First-principles data

FeSb2Se4 in R-3m
functional: r2SCAN+rVV10
total magnetic moment per atom: 0.00 μB/atom

Sc$_2$V$_2$O$_7$ in No. 227
functional: r2SCAN+U
density ρ: 4.43 g/cm^3
energy relative to competing phases: 56 meV per atom

Ag$_2$GeS$_3$(100) surface in No. 36
functional: the study of adsorption in HSE06+D4 (starting from r2SCAN+rVV10's structures)
HSE06-D4 E$_{ad}$ of H: 1.32 eV

Zn$_{18}$W$_{17}$MoN$_{36}$ in No. 187
functional: r²SCAN
density ρ: 11.51 g/cm^3
energy relative to competing phases: 36 meV per atom
cohesive energy per atom: 5.14 eV atom⁻¹

Hg$_2$CdTe$_2$S in No. 44
functional: r2SCAN+rVV10
heat of formation: -0.31 eV atom⁻¹

Li$_3$LaGa$_2$ in No. 12
functional: r2SCAN+rVV10
density ρ: 4.22 g/cm^3
energy relative to competing phases: 43 meV per atom
cohesive energy per atom: 2.90 eV atom⁻¹
electronic density of states at the Fermi level N(E$_F$): 0.47 per eV per atom

SiTe in No. 160
functional: r2SCAN+rVV10
modulus of rigidity: 39 GPa
Young's modulus: 89 GPa

FeAu in P4/mmm, (101) surface
functional: the study of adsorption in BEEF-vdW (on RPBE's structures)
Bayesian error estimate for the COOH adsorption energy (BEEF-vdW): 0.21 eV
BEEF-vdW ensemble uncertainty in the adsorption energy difference between COOH and HCOO: 0.15 eV
Bayesian error estimate for the HCOO adsorption energy (BEEF-vdW): 0.26 eV

Rh$_2$FeSn in No. 225
functional: r²SCAN
average volume per atom: 15.0 Å³ per atom

SrCa$_3$Ti$_4$O$_{12}$ in No. 6
functional: the study of doping limits (r2SCAN, against HSE06's band edges)
n-type Fermi-level limit below E$_C$: -0.93 eV
p-type Fermi-level pinning energy above the valence-band maximum: 1.35 eV

Al4V2O9 in P-3c1
functional: r2SCAN+U
density ρ: 4.31 g/cm^3
energy relative to competing phases: 36 meV per atom

Heusler Ni2NbGa in Fm-3m, (211) surface, no spin
functional: r2SCAN+rVV10
vacuum work function: 4.44 eV

Pb$_{16}$Ti$_7$SiO$_{32}$ in No. 8
functional: r2SCANh
calculated E$_{gap}$: 3.61 eV

orthorhombic Ni$_2$Si(100) surface, nonmagnetic calculation
functional: r²SCAN
vacuum work function: 4.84 eV
observed: Ni2Si (Pnma): work function = 4.94 eV

zinc blende ZnTe
functional: HSEsol
calculated E$_{gap}$: 2.23 eV
observed: band gap = 2.26 eV

CaDy$_2$Te$_4$ in No. 10
functional: HSE06
remark: 4f levels left out
calculated E$_{gap}$: 1.23 eV

FeIr7 in P4/mmm
functional: r²SCAN
mean formation energy of a set of vacancies: 1.53 eV

HfZr3O8 in P1
functional: r²SCAN
hole self-trapping energy: 0.404 eV
position of the hole polaron level relative to the valence band edge: 1.25 eV

BiMg$_2$O$_4$ in No. 227
functional: r²SCAN
density ρ: 6.19 g/cm^3
energy relative to competing phases: 59 meV per atom
cohesive energy per atom: 4.55 eV atom⁻¹

BiSc$_7$Al$_{24}$N$_{32}$ in No. 8, nonmagnetic calculation
functional: r2SCANh
density ρ: 3.66 g/cm^3

Ba$_4$TiIrO$_8$ in No. 65
functional: HSE06
calculated E$_{gap}$: 1.40 eV

Na$_3$AsSe$_3$ in No. 198
functional: r2SCAN+rVV10
average volume per atom: 24.4 Å³ per atom

ordered inverse spinel Mn$_2$TiO$_4$(001) surface
functional: r²SCAN
remark: on (001), C next to Mn, H to O
r2SCAN dissociative adsorption energy of CH$_4$ (adjacent fragments): 1.14 eV

Ba$_4$PtO$_6$ in No. 167
functional: r2SCAN (on a learned potential's structures, which DFT didn't relax again where its forces were small, with any size correction from that potential's own relaxations)
copper interstitial migration energy along the most favorable pathway: 0.889 eV

VS$_3$ in No. 11, double counting: following, kelvin: 600
functional: r2SCAN+DMFT at 600 K
magnetic-ion contribution to the states at the poorer edge of the DMFT gap (0 if there is no gap or a wide band sets it): 0.00 %

Ni$_2$TiGe in No. 225
functional: r²SCAN
average volume per atom: 12.4 Å³ per atom

Sc$_6$Ni$_2$Ge in No. 189
functional: r²SCAN
remark: the magnetic order is undecided
maximum local moment m$_{max}$: 0.11 μB
μ$_{0M}$: 0.08 T
unsigned degree of spin polarisation at E$_F$: 3 %
lowest energy among non-FM spin configurations, referenced to FM: 3 meV per magnetic atom

La$_3$ZnO(101) surface in No. 74
functional: r²SCAN
remark: on the La side of (101), next to La
r2SCAN dissociative adsorption energy of H$_2$ (adjacent fragments): -1.94 eV

Ce$_3$Cu$_3$Sb$_4$ in No. 220
functional: r²SCAN
remark: the magnetic order is undecided
total magnetic moment per atom: 0.00 μB/atom

Pb$_2$WO$_5$ in No. 12
functional: r²SCAN
average volume per atom: 17.6 Å³ per atom

LuAsSe in No. 62
functional: r2SCAN+rVV10
calculated E$_{gap}$: 0.00 eV

walstromite (BaCa$_2$Si$_3$O$_9$)
functional: a hybrid's calculation of manganese's light (HSE06 ΔSCF on r2SCAN+U's structure, scaled to measurement)
Mn²⁺ emission energy: 2.183 eV